First-principles data

monoclinic GaIn3Zn2Te8 [C2] was studied in PET-MAD-S 1.6 (machine-learned potential), where its modulus of rigidity (Hill average) equals 18.15 GPa, its polycrystalline Young's modulus (Hill) equals 44.88 GPa, its ω_max(Γ) of the simulation cell equals 201.3 1/cm, its energy of mixing ΔE_mix (reference states: ZnIn2Te4 and ZnGa2Te4, both in space group I-4) equals 2.973 meV/atom, its Poisson's ratio (Voigt–Reuss–Hill average) equals 0.236 and its polycrystalline P-wave velocity equals 3.066 km/s.

Within MACE-MPA-0 (machine-learned potential), orthorhombic Al3CuPtTi [Amm2] is found to have a modulus of rigidity (Hill average) of 54.41 GPa, a polycrystalline Young's modulus (Hill) of 143.9 GPa and a Poisson's ratio (Voigt–Reuss–Hill average) of 0.323.

In3P2Sb [P3m1] was studied in PET-MAD-S 1.6 (machine-learned potential), where its modulus of rigidity (Hill average) equals 25.60 GPa, its polycrystalline Young's modulus (Hill) equals 66.57 GPa, its C11 equals 92.38 GPa, its C12 equals 37.79 GPa, its C13 equals 33.45 GPa and its C33 equals 106.8 GPa.

rhombohedral ZrHf6C7 [R-3m] was studied in PET-MAD-S 1.6 (machine-learned potential), where its modulus of rigidity (Hill average) equals 171.8 GPa, its polycrystalline Young's modulus (Hill) equals 407.6 GPa, its C11 equals 439.4 GPa, its C12 equals 97.33 GPa, its C13 equals 113.5 GPa and its C33 equals 422.0 GPa.

Within PET-OMat-S (machine-learned potential), rhombohedral PdRuSi4 [R-3m] is found to have a modulus of rigidity (Hill average) of 17.39 GPa, a polycrystalline Young's modulus (Hill) of 50.19 GPa, a C11 of 168.1 GPa, a C12 of 136.5 GPa, a C13 of 132.4 GPa and a C33 of 179.5 GPa.

rhombohedral W4Ti [R-3m] was studied in PET-OMat-S (machine-learned potential), where its modulus of rigidity (Hill average) equals 88.12 GPa, its polycrystalline Young's modulus (Hill) equals 236.7 GPa, its C11 equals 366.9 GPa, its C12 equals 195.1 GPa, its C13 equals 194.8 GPa and its C33 equals 362.6 GPa.

monoclinic Sc2GaInO6 [Cm] was studied in SevenNet-0 (machine-learned potential), where its modulus of rigidity (Hill average) equals 43.12 GPa, its polycrystalline Young's modulus (Hill) equals 116.1 GPa, its ω_max(Γ) of the simulation cell equals 682.7 1/cm, its Poisson's ratio (Voigt–Reuss–Hill average) equals 0.346, its polycrystalline P-wave velocity equals 6.265 km/s and its transverse elastic wave velocity in the polycrystal equals 3.036 km/s.

Within DFT (PBE), orthorhombic RuMoSr2Ba2O8 [Amm2] is found to have a modulus of rigidity (Hill average) of 60.09 GPa, a polycrystalline Young's modulus (Hill) of 154.5 GPa, an ω_max(Γ) of the simulation cell of 716.9 1/cm and an energy of mixing ΔE_mix (reference states: BaSrRuO4 and BaSrMoO4, both in space group I4mm) of -69.99 meV/atom.

Within PET-OMat-S (machine-learned potential), monoclinic Co2InLi3O6 [C2/m] is found to have a modulus of rigidity (Hill average) of 53.93 GPa, a polycrystalline Young's modulus (Hill) of 140.2 GPa, an ω_max(Γ) of the simulation cell of 550.1 1/cm, an energy of mixing ΔE_mix (reference states: LiCoO2 and LiInO2, both in space group R-3m) of 51.01 meV/atom, a Poisson's ratio (Voigt–Reuss–Hill average) of 0.300 and a polycrystalline P-wave velocity of 6.005 km/s.

Within DFT (PBEsol), In4YGaAl6N12 [P1] is found to have a modulus of rigidity (Hill average) of 75.02 GPa, a polycrystalline Young's modulus (Hill) of 195.3 GPa, an ω_max(Γ) of the simulation cell of 739.4 1/cm and an energy of mixing ΔE_mix (reference states: In2GaAl3N6 and In2YAl3N6, both in space group Cm) of -0.174 meV/atom.

Within SevenNet-0+D3(BJ) (machine-learned potential), monoclinic Sn3S2Se4 [Cm] is found to have a modulus of rigidity (Hill average) of 14.58 GPa, a polycrystalline Young's modulus (Hill) of 38.60 GPa and a Poisson's ratio (Voigt–Reuss–Hill average) of 0.324.

As measured, InSb (F-43m) has a shear modulus of 24.2 GPa (zincblende, isotropic polycrystal average), a Young's modulus of 61.9 GPa (zincblende, isotropic polycrystal average), a C11 of 68.47 GPa (zincblende, 298 K), a C12 of 37.88 GPa (single crystal, 0 K, ultrasonic pulses), a C44 of 30.2 GPa (ZnS type, single crystal, adiabatic) and a Poisson's ratio of 0.298 (isotropic average of measured elastic constants). zinc-blende InSb was studied in DFT (PBE) (remark: doubtful: the k-mesh, or the interpolation on it, may be too coarse), where its modulus of rigidity (Hill average) equals 16.62 GPa, its polycrystalline Young's modulus (Hill) equals 43.32 GPa, its C11 equals 51.88 GPa, its C12 equals 29.11 GPa, its C44 equals 21.41 GPa and its Poisson's ratio (Voigt–Reuss–Hill average) equals 0.303.

Within PET-OMAD-S+D3(BJ) (machine-learned potential), monoclinic GaInSeTe [Cm] (remark: doubtful: it relaxed to a cell whose proportions differ from the given one's by over 8%) is found to have a modulus of rigidity (Hill average) of 20.59 GPa, a polycrystalline Young's modulus (Hill) of 53.28 GPa and a Poisson's ratio (Voigt–Reuss–Hill average) of 0.294.

orthorhombic ZrHf4N5 [Immm] was studied in PET-OMat-S (machine-learned potential), where its modulus of rigidity (Hill average) equals 134.3 GPa, its polycrystalline Young's modulus (Hill) equals 341.8 GPa, its Poisson's ratio (Voigt–Reuss–Hill average) equals 0.273, its polycrystalline P-wave velocity equals 5.893 km/s, its transverse elastic wave velocity in the polycrystal equals 3.294 km/s and its ΘD (elastic) equals 480.3 K.

rhombohedral SnZn2Mg2Ge3O12 [R3] was studied in rigid-ion Morse (force field), where its modulus of rigidity (Hill average) equals 79.21 GPa, its polycrystalline Young's modulus (Hill) equals 206.8 GPa, its C11 equals 350.1 GPa, its C12 equals 142.5 GPa, its C13 equals 86.52 GPa and its C33 equals 284.5 GPa.

Within PET-OMat-S+D3(BJ) (machine-learned potential), monoclinic PtSnS4 [P2/m] is found to have a modulus of rigidity (Hill average) of 31.34 GPa, a polycrystalline Young's modulus (Hill) of 77.17 GPa and a Poisson's ratio (Voigt–Reuss–Hill average) of 0.231.